Simulation summary

AFQMC on the volume (with the RPA's size correction and r2SCAN's curve) run on argutite (GeO2) finished: AFQMC equilibrium volume = 9.30 Å³/atom, auxiliary-field QMC bulk modulus B = 253 GPa [expt.: volume 9.20 Å³/atom (diffraction), bulk modulus 258 GPa (rutile, K' assumed 7)]
AFQMC on the volume (with the RPA's size correction) run on ScAl(BO3)2 in R-3, #148 finished: AFQMC equilibrium volume = 8.92 Å³/atom, relative change in cell volume on going from DFT to auxiliary-field QMC = 0.0 %, auxiliary-field QMC bulk modulus B = 187 GPa
AFQMC on the volume (with the RPA's size correction) run on α-Al2O3 in R-3c, #167 finished: AFQMC equilibrium volume = 8.58 Å³/atom, relative change in cell volume on going from DFT to auxiliary-field QMC = 0.9 %, auxiliary-field QMC bulk modulus B = 250 GPa [expt.: volume 8.47 Å³/atom (diffraction), bulk modulus 257 GPa (corundum, 298 K, isothermal, K' fixed at 4)]